Crystal, Symmetry, Case, measured, Functional, Remark, Result
rhombohedral MoIr, No. 166, -, MoIr (Pmma): volume 14.64 Å³/atom (diffraction), DFT-PBEsol, -, mean atomic volume 14.6 Å³/atom
Zr15Ru, Pm-3m, -, -, DFT-PBEsol, -, calculated band gap 0.00 eV
Al2Ga2P3As, P3m1, -, -, DFT (r2SCAN), -, strong-absorption onset (α = 10 μm⁻¹) 3.083 eV; power reflection coefficient at 589 nm 28.68 %; refractive index at a wavelength of 589 nm 3.306; k (589 nm) 0.006; refractive index at a wavelength of 193 nm 1.637; k (193 nm) 2.919
AgInTe2, I-42d, +1% biaxial strain in the (100) plane, "unstrained AgInTe2 (I-42d): smallest direct gap 1.12 eV (300 K, absorption)", DFT-PBEsol, doubtful: the gap is so narrow that the bands may be crossed or inverted, calculated minimum vertical band gap 0.070 eV
trigonal CoTeBr, No. 156, -, -, DFT (LDA), -, lowest zone-center optical phonon frequency (negative if imaginary) 116.9 cm-1
Hf6ZrTiN2, P4/mmm, P4/mmm order with 33% unlike pairs, -, DFT (r2SCAN), -, mean density of states in a window of roughly ±0.4 eV centred on EF 0.834 states/eV per atom; total-energy difference E − E(ordered Fm-3m) -8.697 meV atom⁻¹
tetragonal Al4GaN4As, No. 119, -, -, MVS, doubtful, power reflection coefficient at 589 nm 6.862 %; refractive index at a wavelength of 589 nm 1.671; k (589 nm) 0.205
trigonal Cs3ClBr2, No. 164, -, -, DFT-PBEsol, -, VRH shear modulus G 5.96 GPa; isotropic Young's modulus in the Voigt–Reuss–Hill (VRH) scheme 15.53 GPa; elastic modulus C11 20.81 GPa; elastic modulus C12 7.71 GPa; elastic modulus C13 11.04 GPa
Ba3Ge4, Immm, -, -, WC, -, calculated band gap 0.00 eV
monoclinic NbMoCo, No. 10, -, -, vdW-DF3-opt1, -, mean density of states in a window of roughly ±0.4 eV centred on EF 1.068 states/eV per atom
monoclinic Cu2SiS3, -, P = 10 GPa, Cu2SiS3 (Cc) at ambient pressure: band gap 2.56 eV (powder), DFT-PBEsol, -, calculated minimum vertical band gap 1.537 eV
triclinic NbSeTe, No. 1, -, -, r²SCAN+D3(BJ), -, mean density of states in a window of roughly ±0.4 eV centred on EF 0.562 states/eV per atom